Simulation summary

trigonal Mg3SSe2 [P3m1], -1.5% uniaxial deformation along [11-20]; GW (G0W0 from PBE); calculated energy gap: 3.8 eV
cubic MnCo [Pm-3m]; PET-OMat-S (machine-learned potential); average volume per atom: 12 Å^3/atom
cubic sodium tetrathioantimonate, at a pressure of 0.5 GPa; GLLB-SC; calculated min. direct gap: 3.690 eV
monoclinic ordered Sn1.5Ge1.5N4 [C2], -0.5% uniaxial deformation along [100]; r²SCAN; length of lattice vector a: 9.970 Å; b lattice parameter: 7.222 Å; unit-cell parameter c: 7.000 Å; theoretical density: 6.257 g/cm3; mean nearest-neighbour distance: 1.887 Å; shortest Sn–X distance (X in the first shell): 2.015 Å
rhombohedral Sc4In3N7 [R-3m]; GGA-PBE; average volume per atom: 12 Å^3/atom
orthorhombic ordered Sc0.25In0.5Al0.25N [Pmmm]; GGA-PBE; length of lattice vector a: 3.188 Å; b lattice parameter: 4.583 Å; unit-cell parameter c: 6.368 Å; theoretical density: 6.383 g/cm3; mean nearest-neighbour distance: 2.224 Å
monoclinic Ti4CN3 [C2/m], -0.8% uniaxial deformation along [100]; GGA-PBEsol; DOS near EF (about ±0.2 eV): 0.360 states/eV per atom; total energy per atom referenced to zero strain: 0.924 meV/atom; tension-positive uniaxial stress: -3.704 GPa
CsLuS2 [P63/mmc], -1.5% biaxial strain in the (0001) plane; GGA-PBEsol; total energy per atom referenced to zero strain: 4.059 meV/atom; avg. in-plane stress (+ = tension): -1.550 GPa
KCrS2 [R-3m], spins ferromagnetic; PBEsol+U; total magnetic moment per atom: 0.8 μB per atom
tetragonal Nd2CuO4 (neodymium copper oxide) [I4/mmm], (001) in-plane biaxial strain of -0.75%; CHGNet 0.3.0 (machine-learned potential); average volume per atom: 14 Å^3/atom; vs lab value: unstrained Nd2CuO4 (I4/mmm): volume 13.45 Å³/atom (20 K, diffraction)
trigonal ordered Sb2Se0.5S0.5 [P3m1]; LDA; average volume per atom: 26 Å^3/atom
monoclinic AuAg [Pm], shear strain of +1.5% between the [010] and [001] directions; EAM (force field); total energy per atom referenced to zero strain: 0.328 meV/atom; shear stress: 0.415 GPa